First-principles data

rutile TiO2 (P42/mnm), (100) surface, 6.9 Å film | revPBE | calculated energy gap: 2.07 eV; vs lab value: bulk TiO2 (rutile, P42/mnm): band gap 3.0 eV
(010)-oriented Zn2SSe surface (Pmc2_1, no. 26), d_slab = 6.8 Å | PBE0@PBE | calculated energy gap: 3.56 eV
(10-10)-oriented wurtzite zinc sulfide surface, d_slab = 9.8 Å | HSE06@PBE | calculated energy gap: 3.51 eV; vs lab value: bulk ZnS (2H, P63mc): band gap 3.91 eV (2 K, gap at Gamma)
(10-11)-oriented PdIr surface (R-3m, no. 166), d_slab = 4.7 Å | GGA-PBEsol | calculated energy gap: 0.00 eV
Ga2TeSe (P3m1, no. 156), two-dimensional crystal, 4-layer stack | r2SCAN+D3(BJ) | calculated energy gap: 0.63 eV; vs lab value: GaTe0.5Se0.5 (alloy, monoclinic, C2/m): band gap 1.8 eV (nanostructure, photoluminescence)
(11-20)-oriented YAlN2 surface (P3m1, no. 156), d_slab = 5.2 Å | GGA-PBE | calculated energy gap: 1.30 eV
(001)-oriented RbLiF2 surface (C2/c, no. 15), d_slab = 11.6 Å | HSE06@PBE | calculated energy gap: 7.08 eV
(110)-oriented Ge7Si surface (C2/m, no. 12), H-terminated 13.0 Å slab | PBE+D3 | calculated energy gap: 0.55 eV